RbTlCu$_2$F$_6$ (space group I422), under 4 GPa pressure / MS0 / density of states N(E) averaged over approximately E$_F$ ± 0.2 eV 0.317 states/eV per atom
Cu (space group Im-3m), at 2 GPa / HSE / density of states N(E) averaged over approximately E$_F$ ± 0.2 eV 0.244 states/eV per atom / mean Fermi speed 13.99 10⁵ m/s / stiffness matrix element C11 129.8 GPa / stiffness matrix element C12 139.3 GPa / stiffness matrix element C44 94.28 GPa
zirconium ditelluride (ZrTe$_2$) (space group R$\bar{3}$m) / r2SCAN+D3(BJ) (remark: doubtful: the average over energy may be far from the value at the Fermi level itself, and can even change the other way) / density of states N(E) averaged over approximately E$_F$ ± 0.2 eV 0.214 states/eV per atom
α-WB (space group I41/amd), +1.5% uniaxial strain along [100] / WC / density of states N(E) averaged over approximately E$_F$ ± 0.2 eV 0.299 states/eV per atom
Hf$_2$ZrN (space group Cmmm) / GGA-PBEsol / density of states N(E) averaged over approximately E$_F$ ± 0.2 eV 0.443 states/eV per atom / mean Fermi speed 4.079 10⁵ m/s / Voigt–Reuss–Hill shear modulus 71.73 GPa / Young's modulus (Voigt–Reuss–Hill average) 184.6 GPa / polycrystalline Poisson's ratio ν (Hill average) 0.287 / polycrystalline longitudinal elastic wave velocity v$_l$ 4.639 km s⁻¹
zirconium diselenide (ZrSe$_2$) (space group R3m) / GFN1-xTB (tight binding) (remark: doubtful: it relaxed to a cell whose proportions differ from the given one's by over 8%) / density of states N(E) averaged over approximately E$_F$ ± 0.2 eV 1.321 states/eV per atom / mean Fermi speed 0.422 10⁵ m/s
WCoCu$_4$ (space group F$\bar{4}$3m) / HSE / density of states N(E) averaged over approximately E$_F$ ± 0.2 eV 0.325 states/eV per atom / spin polarisation near the Fermi level -23.35 % / maximum site-projected spin moment 2.129 Bohr magnetons
NbV5 (space group Cmmm), -1% biaxial strain in the (001) plane / r²SCAN / density of states N(E) averaged over approximately E$_F$ ± 0.2 eV 1.617 states/eV per atom / E$_{strain}$ 2.365 meV per atom / mean in-plane stress σ$_∥$ (positive = tensile) -2.637 GPa
Ti3MoN4 (space group R-3m), +1% biaxial strain in the (0001) plane / GGA-PBEsol / density of states N(E) averaged over approximately E$_F$ ± 0.2 eV 0.468 states/eV per atom / E$_{strain}$ 2.748 meV per atom / mean in-plane stress σ$_∥$ (positive = tensile) 4.852 GPa
Nb$_2$PtCo$_3$ (space group R$\bar{3}$m) / GGA-PBEsol / density of states N(E) averaged over approximately E$_F$ ± 0.2 eV 1.488 states/eV per atom
CoIr (space group P3m1) / HSE / density of states N(E) averaged over approximately E$_F$ ± 0.2 eV 0.342 states/eV per atom / spin polarisation near the Fermi level 22.19 % / maximum site-projected spin moment 2.193 Bohr magnetons
L12 FePt3 (space group Pm-3m) / SCAN (remark: not the ground state) / density of states N(E) averaged over approximately E$_F$ ± 0.2 eV 0.811 states/eV per atom / mean Fermi speed 4.171 10⁵ m/s / spin polarisation near the Fermi level -18.85 % / maximum site-projected spin moment 3.548 Bohr magnetons; vs measured: ordered moment 3.3 μB (for Fe, neutron diffraction)
VSnSe3Te (space group Pm) / rev-vdW-DF2 / density of states N(E) averaged over approximately E$_F$ ± 0.2 eV 0.573 states/eV per atom / spin polarisation near the Fermi level 12.62 % / maximum site-projected spin moment 0.505 Bohr magnetons
Sc$_5$Bi$_4$Te (space group I4/mmm), lattice fixed to that of Sc$_5$Bi$_4$Se / r²SCAN / density of states N(E) averaged over approximately E$_F$ ± 0.2 eV 0.287 states/eV per atom
SrIrGaO$_6$ (space group P312) / GGA-PBEsol (remark: doubtful: the average over energy may be far from the value at the Fermi level itself, and can even change the other way) / density of states N(E) averaged over approximately E$_F$ ± 0.2 eV 0.693 states/eV per atom
L12 Pt$_3$Ga, +6.75% [110]/[001] shear strain / GGA-PBEsol / density of states N(E) averaged over approximately E$_F$ ± 0.2 eV 0.639 states/eV per atom / mean Fermi speed 3.593 10⁵ m/s / E$_{strain}$ 23.40 meV per atom / shearing stress 7.491 GPa
B20 PtAl (space group P213), +1% uniaxial strain along [110] / LDA / density of states N(E) averaged over approximately E$_F$ ± 0.2 eV 0.209 states/eV per atom
L12 Pt3Sn (space group Pm-3m), +3.6% shear strain between [110] and [001] / HSE / density of states N(E) averaged over approximately E$_F$ ± 0.2 eV 0.220 states/eV per atom / mean Fermi speed 3.814 10⁵ m/s / E$_{strain}$ 6.029 meV per atom / shearing stress 3.291 GPa
Ta$_3$NbRu$_3$Co (space group Amm2) / GGA-PBEsol (remark: doubtful: the average over energy may be far from the value at the Fermi level itself, and can even change the other way) / density of states N(E) averaged over approximately E$_F$ ± 0.2 eV 0.926 states/eV per atom
HgAg$_4$ (space group Immm) / r²SCAN / density of states N(E) averaged over approximately E$_F$ ± 0.2 eV 0.284 states/eV per atom
lead (Pb) (space group Im$\bar{3}$m), ε = +1% along [001], all other strain components zero / MS2 / density of states N(E) averaged over approximately E$_F$ ± 0.2 eV 0.592 states/eV per atom / mean Fermi speed 13.23 10⁵ m/s
Au$_2$ClF$_3$ (space group C2) / rev-vdW-DF2 / density of states N(E) averaged over approximately E$_F$ ± 0.2 eV 0.317 states/eV per atom
ZrTi$_2$Si$_2$ (space group P4/mbm), under uniaxial strain of -3% in the [001] direction / WC / density of states N(E) averaged over approximately E$_F$ ± 0.2 eV 0.769 states/eV per atom
titanium monosulfide (TiS) (space group P$\bar{6}$m2), under 4 GPa pressure / GGA-PBEsol / density of states N(E) averaged over approximately E$_F$ ± 0.2 eV 0.176 states/eV per atom / mean Fermi speed 2.276 10⁵ m/s
HfLi$_4$Zn (space group F$\bar{4}$3m) / SCAN / density of states N(E) averaged over approximately E$_F$ ± 0.2 eV 0.343 states/eV per atom
Ta$_2$Mn$_3$Co (space group R$\bar{3}$m) / OFR2 / density of states N(E) averaged over approximately E$_F$ ± 0.2 eV 1.054 states/eV per atom
beta′-TaRu, biaxially strained by +1% in the (100) plane, cell otherwise fixed / WC / density of states N(E) averaged over approximately E$_F$ ± 0.2 eV 1.027 states/eV per atom / mean Fermi speed 4.728 10⁵ m/s
Co (space group Fm-3m) / r²SCAN / density of states N(E) averaged over approximately E$_F$ ± 0.2 eV 0.649 states/eV per atom / mean Fermi speed 5.373 10⁵ m/s / spin polarisation near the Fermi level -61.25 % / Voigt–Reuss–Hill shear modulus 108.9 GPa / Young's modulus (Voigt–Reuss–Hill average) 279.4 GPa / stiffness matrix element C11 290.2 GPa; vs measured: Young's modulus 199.7 GPa (β (fcc), 298 K), C11 225 GPa (298 K); Co (P63/mmc): shear modulus 80 GPa (298 K)
Ru$_3$ZnGe$_2$ (space group P4/mmm), under 9 GPa pressure / LDA / density of states N(E) averaged over approximately E$_F$ ± 0.2 eV 0.701 states/eV per atom
D022 VPt$_3$ (space group I4/mmm) / rev-vdW-DF2 / density of states N(E) averaged over approximately E$_F$ ± 0.2 eV 0.955 states/eV per atom / mean Fermi speed 3.041 10⁵ m/s / spin polarisation near the Fermi level 28.51 % / maximum site-projected spin moment 0.563 Bohr magnetons; vs measured: VPt3 (phase not stated): ordered moment 1 μB (for V, 1.7 K, atomically ordered)
Cr$_7$Ni (space group Im$\bar{3}$m) / AM05+SOC / density of states N(E) averaged over approximately E$_F$ ± 0.2 eV 1.105 states/eV per atom / maximum site-projected spin moment 0.404 Bohr magnetons / largest absolute orbital contribution to an atom's magnetic moment 0.010 Bohr magnetons
Sr$_2$MnReO$_6$ (space group Fm$\bar{3}$m), under 4 GPa pressure / r²SCAN (remark: doubtful) / density of states N(E) averaged over approximately E$_F$ ± 0.2 eV 0.399 states/eV per atom / spin polarisation near the Fermi level -28.82 % / maximum site-projected spin moment 3.488 Bohr magnetons